{"formula": "beta-Si₃N₄", "case": "(0001) face, 4.4 Å slab", "xc": "PBEsol", "surface energy per unit area [J m-2]": 3.1, "experimental value": "Si3N4 (phase not stated): mean surface energy 1.8 J/m² (clean powder surface)"}
{"formula": "YPb2VO6", "sg": "Amm2", "case": "(010) surface, 9.3 Å film", "xc": "PBEsol", "surface energy per unit area [J m-2]": 0.7}
{"formula": "Li3PS4", "sg": "I-42m", "case": "(100) surface, 5.6 Å film", "xc": "PBE", "electron affinity [eV]": 3.0}
{"formula": "Ba2CaB2O6", "sg": "C2/m", "case": "(100) surface, 4.2 Å film", "xc": "HSE06@PBE", "theoretical lowest direct band-gap energy E_dir [eV]": 3.709}
{"formula": "Hf3TiO8", "sg": "Immm", "xc": "PBEsol", "frequency of the highest optical mode at Γ in the computed cell [cm-1]": 804.1, "energy of mixing ΔE_mix (reference states: TiO₂ and HfO₂, both in space group P42/mnm) [meV/atom]": 17.76}
{"formula": "Bi2O2Se", "sg": "I4/mmm", "case": "(101) surface, 7.5 Å film", "xc": "PBE", "electron affinity [eV]": 3.0}
{"formula": "monoclinic GaAlO₃", "sg": "No. 8", "case": "neutral V_O (next to 3 Al), calculated in a cell of 30 atoms", "xc": "PBE0@PBE", "theoretical max. energy gap near EF [eV]": 3.521, "theoretical HOMO-LUMO gap [eV]": 3.521, "experimental value": "GaAlO3 (alloy, R-3c): band gap 6.45 eV (film, XPS energy-loss onset)"}
{"formula": "BN", "case": "Sn_B in a sheet, in-plane biaxial strain ε = +1.6%, substitution fraction 1/16", "xc": "LDA", "total magnetic moment per cell [μB]": 1, "maximum local spin moment [μB]": 0.527}
{"formula": "IrRu3Se8", "sg": "R-3", "xc": "LDA", "remark": "doubtful: it includes the strain energy of another functional's geometry", "energy of mixing ΔE_mix (reference states: RuSe₂ and IrSe₂, both in space group Pa3̄) [meV/atom]": -13.81}
{"formula": "trigonal Ca₂PbF₆", "sg": "No. 164", "case": "(101̄0) face, 3.5 Å slab", "xc": "PBE", "surface energy per unit area [J m-2]": 0.4}
{"formula": "Al₃BN₄", "case": "2D slab", "xc": "rVV10", "ionization potential [eV]": 5.4}
{"formula": "trigonal Ge₂SbAuTe₅", "sg": "No. 156", "case": "Cd_Sb, sublattice concentration 1/4", "xc": "rev-vdW-DF2", "electronic density of states near the Fermi level (within about 0.4 eV) [states/eV per atom]": 0.495}
{"formula": "orthorhombic CaCl₂", "sg": "No. 58", "case": "(010) face, 19.2 Å slab", "xc": "HSE06@PBE", "ionization potential [eV]": 8.8}
{"formula": "orthorhombic InGaN₂", "sg": "No. 31", "case": "(100) face, 8.4 Å slab", "xc": "PET-MAD-S 1.6 (machine-learned potential)", "surface energy per unit area [J m-2]": 1.5}
{"formula": "TaW", "sg": "Cmmm", "case": "(010) surface, 13.9 Å film", "xc": "PBE", "mean nearest-neighbour (NN) spacing [Å]": 2.760, "film thickness (nucleus to nucleus) [Å]": 11.58, "minimum distance between any two atoms [Å]": 2.702}
{"formula": "rhombohedral TiSn₃O₈", "sg": "No. 148", "xc": "r2SCAN", "remark": "doubtful: it includes the strain energy of another functional's geometry", "formation energy from the elements [eV atom⁻¹]": -2.1}
{"formula": "CuAl2-type Ta₂Ni", "sg": "No. 140", "case": "(101) face, 3.8 Å slab", "xc": "PBE", "mean nearest-neighbour (NN) spacing [Å]": 2.519, "film thickness (nucleus to nucleus) [Å]": 2.198, "minimum distance between any two atoms [Å]": 2.483}
{"formula": "zinc blende GaAs", "sg": "No. 216", "case": "(110) face, 8.2 Å slab", "xc": "HSE06@PBE", "ionization potential [eV]": 5.3, "experimental value": "ionisation energy 5.56 eV ((110) face)"}
{"formula": "TiVO4", "sg": "I-4m2", "case": "(100) surface, 7.5 Å film", "xc": "r2SCAN", "net magnetic moment μ [μ_B/atom]": 0.2}
{"formula": "TiTaGe2Si2", "sg": "F222", "xc": "MACE-MPA-0 (machine-learned potential)", "lowest q = 0 optical phonon frequency ν_opt (minus sign if imaginary) [cm-1]": 119.8}
{"formula": "trigonal CoNi₂Al₃", "sg": "No. 164", "xc": "MEAM (force field)", "volume per atom [A^3/atom]": 12}
{"formula": "trigonal InGaPSb", "sg": "No. 156", "case": "(112̄0) face, 4.2 Å slab", "xc": "PBEsol", "surface energy per unit area [J m-2]": 0.5}
{"formula": "trigonal Bi₂SbTe₃", "sg": "No. 156", "case": "neutral V_Bi (site 3 of 4), 36-atom cell, μi = μi(pure element)", "xc": "PBE+D3(BJ)", "formation enthalpy [eV]": 1.7}
{"formula": "trigonal Al₃GaN₂P₂", "sg": "No. 156", "xc": "PBEsol", "shear modulus (VRH average) [GPa]": 52.30, "Young's modulus E in the Hill approximation [GPa]": 136.0, "second-order elastic constant C11 [GPa]": 173.0, "second-order elastic constant C12 [GPa]": 81.66, "second-order elastic constant C13 [GPa]": 67.17, "second-order elastic constant C33 [GPa]": 251.0}
{"formula": "monoclinic LuGa₃O₆", "sg": "No. 8", "xc": "PBE", "lattice parameter along the a axis [Å]": 12.83, "cell parameter along the b axis [Å]": 3.207, "lattice parameter c [Å]": 6.027, "mass density [g/cc]": 6.594, "mean nearest-neighbour (NN) spacing [Å]": 1.910, "lattice parameter β (conventional cell) [deg]": 102.8}
{"formula": "monoclinic Ni₂GeSi", "sg": "No. 11", "case": "(010) face, 5.1 Å slab", "xc": "LDA", "WF [eV]": 4.8}
{"formula": "monoclinic InGaAl₄N₆", "sg": "No. 8", "xc": "PBEsol", "volume per atom [A^3/atom]": 11}
{"formula": "rhombohedral Ca₄Si₆BC", "sg": "No. 146", "xc": "WC", "remark": "doubtful: it includes the strain energy of another functional's geometry", "energy of mixing ΔE_mix (reference states: Ca₂Si₃C and Ca₂Si₃B, both in space group R32) [meV/atom]": -14.04}
{"formula": "monoclinic In₂Ga₂AlP₅", "sg": "No. 8", "xc": "PET-OMat-S (machine-learned potential)", "formation energy from the elements [eV atom⁻¹]": -0.4}
{"formula": "orthorhombic GeSc₂SeTe₃", "sg": "No. 44", "case": "(010) face, 8.8 Å slab", "xc": "PBE", "ionization potential [eV]": 4.6}
{"formula": "triclinic H₂Zn₄AsPO₁₀", "sg": "No. 1", "xc": "LDA", "hole effective mass (harmonic mean over directions) [m_0]": 2.546, "energy of mixing ΔE_mix (reference states: HZn₂PO₅ and HZn₂AsO₅, both in space group P1̄) [meV/atom]": 2.441}
{"formula": "Ge5Si", "sg": "P3m1", "case": "(11-20) surface, 8.1 Å film, hydrogen-capped", "xc": "PBE", "electron affinity [eV]": 3.5}